MgO2Sn in No. 39, neutral Sn vacancy defect, supercell size: 32 atoms, reference: pure elements by HSE06+D3(BJ) (remark: doubtful: it includes the strain energy of another functional's geometry) → formation energy E_f 0.58 eV
CuMnAs in P4/nmm by DFT (PBEsol) → unit-cell parameter a 3.581 Å, c 6.348 Å; vs measured: CuMnAs (P4/nmm): a = 3.82, c = 6.318 Å (film, X-ray diffraction)
Cu4La3Ru2 in No. 12 by vdW-DF3-opt2 → DOS within ~0.2 eV of E_F 0.654 states/eV per atom
WRu2Al in Fm-3m, (110) surface, 4.3 Å film by DFT (PBEsol) → DOS within ~0.2 eV of E_F 0.529 states/eV per atom
BiMnO4 in No. 65 by r2SCAN meta-GGA → DOS within ~0.4 eV of E_F 0.204 states/eV per atom, spin polarization near the Fermi level 25.44 %, maximum local spin moment 3.095 μ_B
HfSnTe4 in No. 156 by rev-vdW-DF2 → DOS within ~0.4 eV of E_F 0.420 states/eV per atom
Ga3RuSr2 in No. 194, neutral Sr vacancy defect, calculated in a cell of 36 atoms by HSE03 → DOS within ~0.4 eV of E_F 0.489 states/eV per atom
LaPbSbO6 in P312, (11-20) surface, 5.5 Å film by WC → electron affinity χ 5.12 eV
AlTa in No. 194, neutral native Ta interstitial, Ta-rich case, periodic cell with 36 atoms by SCAN+rVV10 (remark: doubtful: it includes the strain energy of another functional's geometry) → formation energy E_f 3.66 eV
NbPd7 in No. 139, (100) surface plane, 3.9 Å slab by HSE06 hybrid DFT (remark: doubtful: it includes the strain energy of another functional's geometry) → surface formation energy 1.63 J m-2
Ge4La3Pt2 in No. 12, (010) surface plane, 8.7 Å slab by HSE12s → DOS within ~0.2 eV of E_F 0.618 states/eV per atom
CoAl in P3m1, (11-20) surface, 6.7 Å film by r2SCAN meta-GGA → surface formation energy 1.66 J m-2
CrIr in No. 51, (100) surface plane, 10.4 Å slab by r2SCAN meta-GGA → work function φ 4.93 eV
PtRh2V in No. 40, neutral Rh-on-vanadium antisite, calculated in a cell of 32 atoms by r2SCAN meta-GGA → mean radial displacement of the defect's first coordination shell (positive outward) 0.022 Å, maximum host-atom displacement Δr_max 0.043 Å
Ge6SnTe8 in No. 148 by HSEsol → computed smallest valence-to-conduction band gap at the same k-point 0.445 eV
HfPd2Sr in No. 123, (110) surface plane, 9.6 Å slab by TM → work function φ 2.93 eV